Calculated properties

hybrid HSE06, at 300 K with vibrations run on CaCr2O4 (calcium chromium oxide) (space group Pnma, orthorhombic) finished: quasi-harmonic atomic volume at 300 K (HSE06) = 10.30 A^3/atom; vs lab value: volume 10.23 Å³/atom (diffraction)
first-order quasi-harmonic phonons in HSE06 (with r2SCAN's k-mesh correction) run on HgBeTe2 (mercury beryllium telluride) (space group I-42d, tetragonal) finished: quasi-harmonic atomic volume at 300 K (HSE06) = 28.23 A^3/atom, fraction of the positive expansion contribution compensated by NTE modes (mode Grüneisen parameter γ_i < 0) at 300 K, calculated with HSE06 = 3 %
first-order quasi-harmonic phonons in HSE06 (with r2SCAN's k-mesh correction) run on In2TeO6 (space group P321, trigonal) finished: quasi-harmonic atomic volume at 300 K (HSE06) = 12.43 A^3/atom, fraction of the positive expansion contribution compensated by NTE modes (mode Grüneisen parameter γ_i < 0) at 300 K, calculated with HSE06 = 0.00 %
first-order quasi-harmonic phonons in HSE06 (with r2SCAN's k-mesh correction) run on B3 AlSb finished: quasi-harmonic atomic volume at 300 K (HSE06) = 29.58 A^3/atom, fraction of the positive expansion contribution compensated by NTE modes (mode Grüneisen parameter γ_i < 0) at 300 K, calculated with HSE06 = 30 %; vs lab value: volume 28.86 Å³/atom (diffraction)
first-order quasi-harmonic phonons in HSE06 (with r2SCAN's k-mesh correction) run on 413 MAX phase AlTi4N3 finished: quasi-harmonic atomic volume at 300 K (HSE06) = 11.18 A^3/atom, fraction of the positive expansion contribution compensated by NTE modes (mode Grüneisen parameter γ_i < 0) at 300 K, calculated with HSE06 = 0.00 %; vs lab value: volume 11.33 Å³/atom (diffraction)
first-order quasi-harmonic phonons in HSE06 (with r2SCAN's k-mesh correction) run on NaBC (space group P6_3/mmc, hexagonal) finished: quasi-harmonic atomic volume at 300 K (HSE06) = 9.60 A^3/atom, fraction of the positive expansion contribution compensated by NTE modes (mode Grüneisen parameter γ_i < 0) at 300 K, calculated with HSE06 = 0.00 %
first-order quasi-harmonic phonons in HSE06 (with r2SCAN's k-mesh correction) run on LaNi2P2 (lanthanum nickel phosphide) (space group I4/mmm, tetragonal) finished: quasi-harmonic atomic volume at 300 K (HSE06) = 15.33 A^3/atom, fraction of the positive expansion contribution compensated by NTE modes (mode Grüneisen parameter γ_i < 0) at 300 K, calculated with HSE06 = 0.00 %; vs lab value: volume 15.47 Å³/atom (diffraction)
first-order quasi-harmonic phonons in HSE06 (with r2SCAN's k-mesh correction) run on SrGa2S4 (strontium gallium sulfide) (space group Cccm, orthorhombic) finished: quasi-harmonic atomic volume at 300 K (HSE06) = 24.37 A^3/atom, fraction of the positive expansion contribution compensated by NTE modes (mode Grüneisen parameter γ_i < 0) at 300 K, calculated with HSE06 = 0.00 %
first-order quasi-harmonic phonons in HSE06 (with r2SCAN's k-mesh correction) run on PrVO4 (praseodymium vanadium oxide) (space group I4_1/a, tetragonal) finished: quasi-harmonic atomic volume at 300 K (HSE06) = 13.20 A^3/atom, fraction of the positive expansion contribution compensated by NTE modes (mode Grüneisen parameter γ_i < 0) at 300 K, calculated with HSE06 = 0.00 %